Computed values

[r2SCAN+rVV10] Co2Te3 (space group C2/m): density = 7.56 g/cm³, energy above competing phases = 136 meV/atom, cohesive energy = 3.54 eV/atom, states at Fermi level = 0.43 per eV per atom
[r2SCAN+rVV10] Sb2TeSe2 (space group R3m), (11-20) surface: surface energy = 0.48 J/m2
[r2SCAN+rVV10] MgSrTe2 (space group P-3m1): volume = 31.3 Å³/atom
[r2SCAN+U] Sc4Cu4O9 (space group P2_1/m): density = 4.61 g/cm³
[r2SCAN+rVV10] VSF (space group P-1): energy of formation = -2.04 eV/atom
[r2SCAN meta-GGA] MnSr5O6 (space group Pca2_1): net moment = 0.00 μB/atom
[r2SCAN meta-GGA] LaAuSn (space group P63mc): density = 9.53 g/cm³, energy above competing phases = -80 meV/atom, cohesive energy = 4.49 eV/atom, states at Fermi level = 0.11 per eV per atom
[r2SCAN meta-GGA] Ti2VCoZnSi (space group Cmcm): largest atomic moment = 1.36 μB, magnetisation = 0.00 T, size of the spin polarisation at Fermi level = 0.00 %, lead of parallel spins over the best other order = -15 meV per magnetic atom
[r2SCAN meta-GGA] CaSr4O5(001) surface (space group I4/m): surface energy = 0.63 J/m2
[r2SCAN meta-GGA] Hf3WN6 (space group R-3): net moment = 0.00 μB/atom
[HSE06 hybrid DFT] monoclinic WO2: energy of formation = -1.88 eV/atom; vs lab value: formation enthalpy -589.6 kJ/mol (298 K, Kubaschewski thermochemical tables)
[diffusion Monte Carlo on cohesion (with LDA's fixed nodes, against r2SCAN)] CaSiF6 (space group R-3): correction by diffusion Monte Carlo to the cohesive energy = 0.02 eV per atom
[r2SCAN+rVV10] Li3CuTe2 (space group P-4m2), (100) surface: surface energy = 0.40 J/m2
[r2SCAN+rVV10] CuY3As2O2 (space group Pnma): density = 5.79 g/cm³, energy above competing phases = 30 meV/atom, cohesive energy = 6.00 eV/atom, states at Fermi level = 0.01 per eV per atom
[r2SCAN+U] pyrolusite (MnO2): gain of the lowest order found, collinear or not, over the try's own = 1.1 meV per magnetic atom, gain of a non-collinear order with the crystal held = 1.1 meV per magnetic atom, angle between the nearest spins that lie on no one line = 72 °, gain of a non-collinear order over the lowest collinear one = 1.1 meV per magnetic atom, gain of a non-coplanar order over the lowest flat or collinear one = 0.0 meV per magnetic atom, lead of the lowest order, collinear or not, over parallel spins = 32 meV per magnetic atom
[r2SCAN meta-GGA] In2W3Ti5 (space group Pmmm): volume = 17.2 Å³/atom